[DFT (PBEsol)] AlAsO4 (I-4): calculated lowest direct bandgap = 4.381 eV
[MS2] Mg5Pb (R32) (remark: doubtful): density of states within about 0.2 eV of the Fermi energy = 0.461 states/eV per atom
[PBE+D3] AlInCdO4 (R3m) (remark: doubtful: the differences between the cells may be largely numerical noise or rounding): electron effective mass m* = 0.21 m₀
[r2SCAN meta-GGA] GaAl5N3P3 (P3m1): lowest q = 0 optical phonon frequency ν_opt (minus sign if imaginary) = 66.42 cm^-1
[GFN1-xTB (tight binding)] In4PAs2Sb (Amm2): atomic volume = 28.8 Å^3/atom
[r2SCAN meta-GGA] zinc-blende SiGe (F-43m): atomic volume = 21.3 Å^3/atom
[PET-OMat-S (machine-learned potential)] CuNiCo (P3m1), -1% uniaxial deformation along [1-100]: atomic volume = 11.1 Å^3/atom
[HSE06@PBE] fluorite CdF2 (Fm-3m), (111) plane strained biaxially by +0.8%: calculated lowest direct bandgap = 5.436 eV [experiment: unstrained CdF2 (Fm-3m): smallest direct gap = 8.7 eV]
[DFT (PBE)] SnFe3Si (R3m), ε_biax = +2% in the (0001) plane, all other strains zero (remark: doubtful): elastic strain energy = 10.74 meV/atom
[PBE+D3(BJ)] AlB3N3P (Pmm2): atomic volume = 11.1 Å^3/atom
[HSE06+D3(BJ)] GeSSe, isolated sheet, in-plane εxx = εyy = +2% (remark: doubtful): ionization potential (IP) = 6.68 eV
[DFT (PBEsol)] Cr2VHf4N7 (C2/m): mean distance d_avg of the 6 nearest atoms from the Hf site = 2.197 angstrom
[MACE-MPA-0 (machine-learned potential)] NbTa3Se10 (Pm): lowest q = 0 optical phonon frequency ν_opt (minus sign if imaginary) = -28.92 cm^-1
[DFT (PBEsol)] YCl3 (P6_3/m), -2.4% uniaxial deformation along [0001]: electron effective mass m* = 1.23 m₀
[DFT (PBEsol)] CaCu5-type Cu5Sr (P6/mmm), (0001) plane strained biaxially by -3%: lowest q = 0 optical phonon frequency ν_opt (minus sign if imaginary) = 81.58 cm^-1
[DFT (PBEsol)] PdAuBi8 (C222), -1% biaxial strain in the (100) plane: atomic volume = 28.0 Å^3/atom